When tetragonal sodium sulfhydrate (I4/m) (+1.2% biaxial strain in the (001) plane) is calculated with PBEsol (remark: without LO-TO splitting), the top zone-centre optical mode is 2332 1/cm.

We ran PET-MAD-S 1.6 (machine-learned potential) on cubic dimagnesium silicide (Fm-3m) (at 3 GPa) (remark: without LO-TO splitting) and found that its top zone-centre optical mode is 309 1/cm. As measured, Mg2Si (Fm-3m) at ambient pressure has a highest zone-centre phonon of 266.9 cm⁻¹ (300 K, infrared-active TO mode).

We ran PET-MAD-S 1.6 (machine-learned potential) on PbCu2SiSe2Te2 (C2) (remark: without LO-TO splitting) and found that its top zone-centre optical mode is 386 1/cm.

We ran PET-MAD-S 1.6 (machine-learned potential) on triclinic CuAg3Si2Se6 (P1) (at 0.5 GPa) (remark: without LO-TO splitting) and found that its top zone-centre optical mode is 456 1/cm.

When orthorhombic YZrB4 (Immm) is calculated with SevenNet-0 (machine-learned potential) (remark: without LO-TO splitting), the top zone-centre optical mode is 675 1/cm.

We ran MACE-MPA-0+D3(BJ) (machine-learned potential) on monoclinic strontium yttrium niobate (C2/m) (remark: without LO-TO splitting) and found that its top zone-centre optical mode is 749 1/cm.

When BaCuAuF6 (C2) is calculated with SevenNet-0 (machine-learned potential) (remark: without LO-TO splitting), the top zone-centre optical mode is 521 1/cm.

When orthorhombic Al3NP2 (Imm2) is calculated with LDA (remark: without LO-TO splitting), the top zone-centre optical mode is 670 1/cm.

When orthorhombic Na2SICl3Br2 (Fmm2) is calculated with r2SCAN (remark: without LO-TO splitting), the top zone-centre optical mode is 325 1/cm.

We ran PBEsol on Na2MgHgF6 (R3) (+0.5% uniaxial strain along [1-100]) (remark: without LO-TO splitting) and found that its top zone-centre optical mode is 446 1/cm.

When tetragonal TiGa2Al3 (P-4m2) is calculated with PBEsol (remark: without LO-TO splitting), the top zone-centre optical mode is 333 1/cm.

We ran HSE06 on tetragonal NbIrCo2 (P4/mmm) (+1.6% biaxial strain in the (110) plane) (remark: without LO-TO splitting) and found that its top zone-centre optical mode is 262 1/cm.